Calculated properties

NaCl-type mercury telluride by optB88-vdW → N(E) within ~0.2 eV of E_F 0.616 states/eV per atom, avg. Fermi velocity v_F 6.867 10⁵ m/s, arithmetic mean of the Voigt and Reuss shear moduli 15.76 GPa, E_VRH 42.90 GPa, total energy per atom referenced to the wurtzite (B4) structure 20.99 meV/atom, Hill-averaged Poisson ratio 0.361; vs measured: HgTe (F-43m): shear modulus 14.6 GPa (290 K, Hill average from single-crystal stiffnesses), Young's modulus 39.4 GPa (290 K, Hill average from single-crystal stiffnesses), Poisson's ratio 0.344 (isotropic average of measured elastic constants)
TiGeO4 [Cmmm] by HSEsol → theoretical E_gap 2.8 eV
Pb2ZrSnO6 [Amm2] by DFT (PBE) → directionally averaged hole effective mass (harmonic mean) 0.696 m₀
Cr3P [I-42m] by r2SCAN meta-GGA → N(E) within ~0.4 eV of E_F 0.984 states/eV per atom
BaPbHfZrO6 [Pmmm], +3% biaxial strain in the (001) plane, other dimensions held by DFT (PBEsol) → theoretical E_gap 3.1 eV
Ca2NH (calcium nitride hydride) [P-3m1], under +1.5% shear between [11-20] and [1-100] by PW91 → lowest q = 0 optical phonon frequency ν_opt (minus sign if imaginary) 178.1 cm-1
HfZr2VN4 [Pmm2], spins ferromagnetic by DFT-LDA → theoretical E_gap 0.0 eV
BaSrZr2O6 [Fm-3m] by PET-OMAD-S (machine-learned potential) → cell volume per atom 14 Å³ per atom